First-principles data

Crystal	Space group	Case	Functional	Remark	Result	measured
hcp elemental silver	-	-	PBE	-	elastic stiffness c13 62.70 GPa; elastic stiffness c33 156.5 GPa; elastic stiffness c44 25.88 GPa; ν_VRH 0.356; aggregate compressional wave velocity V_P 3.620 km/s; transverse sound velocity v_t of the polycrystalline aggregate 1.714 km/s	Ag (Fm-3m): longitudinal speed of sound = 3.686 km/s (298 K), transverse speed of sound = 1.61 km/s (isotropic); Ag (phase not stated): Poisson's ratio = 0.37 (drawn, annealed)
ordered Mg₀.₅Cd₀.₅Se₀.₇₅Te₀.₂₅	No. 156	-	LDA	-	elastic stiffness c13 36.50 GPa; elastic stiffness c33 75.90 GPa; elastic stiffness c44 12.24 GPa	-
NiAgZr₂	No. 123	-	PBEsol	-	elastic stiffness c13 114.8 GPa; elastic stiffness c33 173.4 GPa; elastic stiffness c44 57.58 GPa; ν_VRH 0.380; aggregate compressional wave velocity V_P 4.474 km/s; transverse sound velocity v_t of the polycrystalline aggregate 1.965 km/s	-
yttrium monotelluride	No. 187	-	PBE	-	elastic stiffness c13 42.44 GPa; elastic stiffness c33 129.5 GPa; elastic stiffness c44 53.75 GPa	-
lithium gallium sulfide	No. 156	-	LDA	-	elastic stiffness c13 26.35 GPa; elastic stiffness c33 72.19 GPa; elastic stiffness c44 13.25 GPa	-
CaMg2Sb2	P-3m1	on the lattice of CaMg2Bi2	PBE	-	elastic stiffness c13 13.72 GPa; elastic stiffness c33 55.62 GPa; elastic stiffness c44 21.39 GPa; ν_VRH 0.207; aggregate compressional wave velocity V_P 4.104 km/s; transverse sound velocity v_t of the polycrystalline aggregate 2.494 km/s	unstrained CaMg2Sb2 (P-3m1): longitudinal speed of sound = 4.33 km/s (polycrystal), transverse speed of sound = 2.716 km/s (polycrystal)
Mg4SSeTe2	P3m1	-	PBE	-	elastic stiffness c13 28.54 GPa; elastic stiffness c33 62.27 GPa; elastic stiffness c44 12.18 GPa; ν_VRH 0.345; aggregate compressional wave velocity V_P 4.224 km/s; transverse sound velocity v_t of the polycrystalline aggregate 2.056 km/s	-
ordered CuCl₀.₈Br₀.₂	No. 139	-	GFN1-xTB (tight binding)	-	elastic stiffness c13 55.00 GPa; elastic stiffness c33 129.7 GPa; elastic stiffness c44 17.89 GPa	-
face-centered tetragonal indium	-	-	PBEsol	-	elastic stiffness c13 42.88 GPa; elastic stiffness c33 48.29 GPa; elastic stiffness c44 12.64 GPa; ν_VRH 0.450; aggregate compressional wave velocity V_P 2.572 km/s; transverse sound velocity v_t of the polycrystalline aggregate 0.773 km/s	C13 = 41.2 GPa (tetragonal, single crystal), C33 = 44.4 GPa (single crystal, 293 K), C44 = 6.55 GPa (single crystal, 293 K), Poisson's ratio = 0.45 (tetragonal), longitudinal speed of sound = 2.56 km/s (polycrystal, 293 K), transverse speed of sound = 0.91 km/s
CuAu-ordered In₀.₅Ga₀.₅Sb	No. 115	-	PBEsol	doubtful	elastic stiffness c13 35.42 GPa; elastic stiffness c33 70.29 GPa; elastic stiffness c44 31.03 GPa	-
mercuric telluride	No. 154	-	LDA	-	elastic stiffness c13 28.53 GPa; elastic stiffness c33 64.45 GPa; elastic stiffness c44 22.37 GPa; ν_VRH 0.282; aggregate compressional wave velocity V_P 2.520 km/s; transverse sound velocity v_t of the polycrystalline aggregate 1.389 km/s	HgTe (F-43m): Poisson's ratio = 0.35 (290 K, Hill average from single-crystal stiffnesses), longitudinal speed of sound = 2.76 km/s (298 K)
Ga₃P₂As	No. 119	-	PBE	-	elastic stiffness c13 48.63 GPa; elastic stiffness c33 115.6 GPa; elastic stiffness c44 59.45 GPa; ν_VRH 0.227; hardness (Vickers, empirical estimate) 7.174 GPa; aggregate compressional wave velocity V_P 5.527 km/s	-